Calculated properties

Mg1 N2 W1 in #160 by HSE06 → formation energy from the elements -0.91 eV per atom
Ga2 In1 S3 in #15 by HSE06 → theoretical band gap 2.30 eV
Bi2 Ge15 Mo2 Si15 Sn30 in #1 by r2SCAN (remark: the magnetic order is undecided) → magnetic moment per atom 0.00 μB/atom
Lu2ScAlO6 in P21/c by HSE06, of the electrons alone, at long wavelengths → birefringence Δn 0.038, optical index n 1.979
Cs3 Hf12 N16 in #155 by r2SCAN+rVV10 (remark: with most of the surface rearranged) → ⟨γ⟩_Wulff 0.70 J m⁻², Wulff area fraction of the main facet family 71 %, Wulff shape flatness 5.2, elongation ratio of the Wulff shape 1, sphericity of the Wulff shape 0.59, E<sub>form</sub> (5 nm NP) -1.610 eV per atom
MgAl2O4 in Imma by r2SCAN → cell volume per atom 9.4 Å³/atom [experiment: MgAl2O4 (Fd-3m): volume = 9.45 Å³/atom (diffraction)]
Cd1 In1 Li1 Se4 Sr1 in #82 by r2SCAN → ion-clamped dielectric constant (r²SCAN) 5.72
Hf1 Mg1 N6 Sc4 in #12 by r2SCAN → ρ 5.71 g/cm^3, energy relative to competing phases 1 meV per atom, cohesive energy of the solid 6.43 eV per atom
As3 Ga2 In1 Te1 Zn1 in #36 by r2SCAN+rVV10 → formation energy from the elements -0.39 eV per atom
Ga7 Pd16 Zr6 in #225, (110)-oriented surface by r2SCAN → γ<sub>surf</sub> 1.55 J m⁻²
Co2 Hf1 in #194, (10-10)-oriented surface by r2SCAN → γ<sub>surf</sub> 2.41 J m⁻²
Lu16 O56 Te1 Ti15 in #166 by r2SCAN → magnetic moment per atom 0.00 μB/atom
As7 Cu3 Li1 O32 S1 Sr8 in #1 by r2SCAN+U → ρ 4.11 g/cm^3, energy relative to competing phases 21 meV per atom
As1 Mn2 Te1 in #122 by r2SCAN → cell volume per atom 27.4 Å³/atom
Gd1 La1 O3 in #62 by r2SCAN → ρ 7.25 g/cm^3, energy relative to competing phases 36 meV per atom, cohesive energy of the solid 6.95 eV per atom
Cr1 Gd2 O8 Si1 in #119 by r2SCAN → formation energy from the elements -3.02 eV per atom